crystal, symmetry, case, theory, remark, result, experimental value
Al8P6SbAs, R3m, -, DFT-PBEsol, -, formation energy -0.4 eV per atom, -
Ag₃As, "P6₃/mmc, hexagonal", "(0001) facet, 4.8 Å film", RPBE, doubtful: it includes the strain energy of another functional's geometry, surface energy 0.4 J/m², -
BAlN2, -, "(11-20) film, about 9 Å thick (on the ordered crystal's own axes), with Sb for the outermost Al", PBE0@PBE, -, ionization potential 6.1 eV, -
InGaAl2N4, P-42m, "neutral In-on-Al antisite, 32-atom cell", DFT (r2SCAN), -, computed widest gap near the Fermi level 2.124 eV; computed gap between filled and empty levels 2.124 eV, -
Al₂InTlBr₈, "P1̄, triclinic", "2D sheet, 2 layers", DFT (LDA), -, hole mass (harmonic mean over directions) 0.889 m_e, -
delafossite CuInO2, R-3m, "(10-10) surface, 4.8 Å film", DFT-PBE, -, surface energy 1.3 J/m², -
CoFe, -, "slab model of the (110) surface, about 10 Å thick", WC, -, density of states within about 0.2 eV of the Fermi level 0.687 states/eV per atom; spin polarisation near the Fermi level -47.96 %; largest spin moment on one atom 2.812 μB, -
Ga₃InAl₂N₆, "C2/m, monoclinic", -, r²SCAN+D3(BJ), -, formation energy -0.5 eV per atom, -
NbTiSr₂O₆, "I4/m, tetragonal", "(100) facet, 11.3 Å film", SevenNet-l3i5 (machine-learned potential), -, surface energy 1.0 J/m², -
Al₂NP, "P3m1, trigonal", "(112̄0) facet, 7.0 Å film", hybrid DFT (HSE06), -, computed band gap 2.4 eV, -
VCu₃Se₃S, "R3m, rhombohedral", -, DFT-PBEsol, -, hole mass (harmonic mean over directions) 0.601 m_e, -
NbTiCN, "I4̄m2, tetragonal", -, PET-OMAD-S (machine-learned potential), -, volume 10 Å³ per atom, -
PdCoFe₂, "P4/mmm, tetragonal", "(110) facet, 7.6 Å film", DFT-PBEsol, -, mean distance to the nearest neighbour 2.424 Å; distance between the film's outermost nuclei 5.790 Å; shortest distance between two atoms 2.342 Å, -
Au, "I4/mmm, tetragonal", "(001) facet, 8.6 Å film", DFT (LDA), doubtful, density of states within about 0.2 eV of the Fermi level 0.328 states/eV per atom, -
ordered W₀.₅Mo₀.₅Si₂, "P2, monoclinic", "Ge_Si center (site 4 of 8), 1 in 24", DFT (r2SCAN), -, computed gap between filled and empty levels 0.031 eV, -
HfSiC2, P63mc, -, PET-OMat-S (machine-learned potential), -, lowest optical phonon at the zone centre (negative if imaginary) 35.21 cm⁻¹, -
body-centered cubic Mo, -, -, DFT (LDA), -, lattice constant a 3.106 Å; density 10.63 g/cm³; mean distance to the nearest neighbour 2.690 Å; mean distance from Mo to its 8 nearest neighbours 2.690 Å, "a = 3.15 Å, density 10.2 g/cm³ (cubic)"
Cr₄AlCuS₈, "I4̄m2, tetragonal", "Sn_Cr center, 1 in 8", DFT-PBE, -, computed gap between filled and empty levels 0.000 eV, -
WMo₂Se₃Te₃, "Cm, monoclinic", -, PET-OMat-S+D3(BJ) (machine-learned potential), -, formation energy -0.4 eV per atom, -
CaBaF₂Cl₂, "P4mm, tetragonal", "Se_F center, 1 in 8", DFT (LDA), -, net spin moment of the cell 1 μB; largest spin moment on one atom 0.444 μB, -
GaIn₂Sc₃N₆, "C2/m, monoclinic", -, DFT-PBE, -, mean electron effective mass 0.07 electron masses, -
ordered LiCl₀.₆Br₀.₄, "R3̄m, rhombohedral", -, DFT (LDA), -, lattice constant a 3.626 Å; lattice constant c 44.30 Å, -
perovskite KMgF3, Pm-3m, -, DFT-PBEsol, -, volume 13 Å³ per atom, volume 12.67 Å³/atom (diffraction)
NbSiC₂, "R3m, rhombohedral", "Ga_Si center, 1 in 7", DFT-PBEsol, -, density of states within about 0.4 eV of the Fermi level 0.371 states/eV per atom, -